Computed values

With PBEsol, we obtain for PbZnSTe in P4/mmm (at a pressure of 1.5 GPa) a volume per atom of 24 Å^3/atom.

Calculations on ScGe2TaO6 in Fm-3m with r2SCAN yield a volume per atom of 13 Å^3/atom.

With MACE-MPA-0 (machine-learned potential), we obtain for ZrCrNbN3 in Imm2 a volume per atom of 11 Å^3/atom.

With SevenNet-l3i5+D3(BJ) (machine-learned potential), we obtain for NbSe2Br2 in C2/m (+3.6% (001) biaxial strain) a volume per atom of 26 Å^3/atom. As measured, unstrained NbSe2Br2 (C2/m) has a volume of 25.58 Å³/atom (293 K, diffraction).

Calculations on SrPbTi2O6 in I-42m (+4.5% biaxial strain in the (001) plane) with PBEsol yield a volume per atom of 13 Å^3/atom.

Calculations on Sn2GeSiO8 in C2 with PBE yield a volume per atom of 18 Å^3/atom.

Calculations on Ge3C in R3m (at a pressure of 12 GPa) with LDA yield a volume per atom of 15 Å^3/atom.

Calculations on Rb2CdHfSe4 in P-6m2 (+1.5% biaxial strain in the (0001) plane) with PET-OMAD-S (machine-learned potential) yield a volume per atom of 33 Å^3/atom.

Calculations on γ-TiCu with EAM (force field) yield a volume per atom of 15 Å^3/atom. Experiment gives it a volume of 14.22 Å³/atom (diffraction).

With PET-OMAD-S (machine-learned potential), we obtain for MgLa6Al in P4/mmm (uniaxial strain ε = +1% along [001]) a volume per atom of 31 Å^3/atom.

With AM05, we obtain for GeTaCSn in Pmm2 a volume per atom of 19 Å^3/atom.

With PBE, we obtain for MnPd2Sb in P4/mmm (spins alternating (100) planes) a volume per atom of 17 Å^3/atom. Experiment gives MnPd2Sb (Fm-3m) a volume of 16.48 Å³/atom (diffraction).

Calculations on CaMgHfGe2 in Cmmm (+2% (001) biaxial strain) with PBEsol yield a volume per atom of 21 Å^3/atom.

Calculations on 2H-InAs (uniaxial strain ε = +2% along [1-100]) with GFN1-xTB (tight binding) yield a volume per atom of 28 Å^3/atom. Measurements on unstrained InAs (F-43m) find a volume of 27.79 Å³/atom (diffraction).

With PET-MAD-S 1.6 (machine-learned potential), we obtain for Ta2Se8I in I422 a volume per atom of 28 Å^3/atom.

Calculations on Sn2CGe in P3m1 with PBEsol yield a volume per atom of 22 Å^3/atom.